With LDA, we obtain for Pt3Pd3Ag3In2Ga (Cmm2) an electronic density of states near the Fermi level (within about 0.4 eV) of 0.292 states/eV per atom.
Calculations on AlNiRuTi (F-43m) with PBEsol (remark: without LO-TO splitting) yield an ω<sub>max</sub>(Γ) of 327 1/cm.
Calculations on AlInSe<sub>3</sub> (C2/m) (at 1.5 gigapascals) with HSE06+D3(BJ) yield a cell volume per atom of 24.2 Å³/atom.
With BEEF-vdW, we obtain for Ni<sub>2</sub>HfP<sub>2</sub> (I4/mmm) a lowest zone-center optical phonon frequency (negative if imaginary) of 119.2 1/cm.
Calculations on AlGaZn<sub>2</sub>Ca (Imm2) with MACE-MPA-0 (machine-learned potential) yield a lowest zone-center optical phonon frequency (negative if imaginary) of 84.68 1/cm.
Calculations on AgMgRhH6 (F-43m) (on the lattice of NaMgRhH6) with PBEsol yield a theoretical E<sub>g</sub> of 1.89 eV.
With HSE06, we obtain for GaLuZnSe<sub>2</sub>STe (P1) a cell volume per atom of 27.8 Å³/atom.
With rigid-ion Morse (force field), we obtain for NiBa<sub>3</sub>O<sub>4</sub> (R-3c) (under uniaxial strain of -2.4% in the [11-20] direction) a lowest zone-center optical phonon frequency (negative if imaginary) of 34.53 1/cm.
With HSE06, we obtain for cubic cadmium fluoride (under uniaxial strain of -1.5% in the [111] direction) a theoretical smallest direct gap of 5.687 eV. Measurements on unstrained CdF2 (Fm-3m) find a smallest direct gap of 8.4 eV.
With r²SCAN, we obtain for ZnMnIn<sub>2</sub>F<sub>6</sub> (Fm-3m) ((110) in-plane biaxial strain of +2%, no out-of-plane cell relaxation) a lowest zone-center optical phonon frequency (negative if imaginary) of -47.21 1/cm.
With r²SCAN, we obtain for orthorhombic LaInO3 (Pnma) (-2.25% uniaxial strain along [100], other dimensions held) an E(ε) − E(0) of 5.580 meV atom⁻¹ and a uniaxial stress (tension positive) of -5.725 GPa.
Calculations on Al<sub>3</sub>Pd<sub>5</sub> (Cmmm) with r²SCAN yield a θ<sub>D</sub>^el of 384.3 K.